Calculated properties

| Formula | Symmetry | experiment | Functional | Remark | Static dielectric constant |
|---|---|---|---|---|---|
| nickel oxide (NiO) | Fm-3m | static permittivity = 12 (static limit from optical data, optical measurements) | PBEsol+U | on the crystal relaxed again in that | 12 |
| wurtzite CdSe | P63mc | static permittivity = 9.7 (low frequency) | r2SCAN0 | - | 9 |
| BiSbTeSe2 | R3m | BiSbTeSe2 (alloy, R-3m): static permittivity = 200 (in the basal plane, Drude-Lorentz fit of far-infrared reflectivity) | B3LYP | it relaxed far from the starting structure | 164 |
| lithiophilite (LiMnPO4) | - | - | r2SCAN+rVV10, with HSE06's ε∞ | - | 9 |
| MgTe2O5 | Pbcn | static permittivity = 10.5 (ceramic, at 5.3 GHz) | BLYP | - | 16 |
| chalcopyrite ZnGeP2 | I-42d | static permittivity = 11.48 (chalcopyrite) | HSE06+D3 | - | 11 |
| potassium molybdenum oxide (K2Mo2O7) | P-1 | static permittivity = 9.8 (ceramic, microwave, cold sintered, 94.1% dense) | r2SCAN0 | - | 10 |
| perovskite RbCoF3 | - | static permittivity = 6.32 (infrared reflectivity fit) | r2SCAN+D4, with PBEsol+U's ε∞ | - | 6 |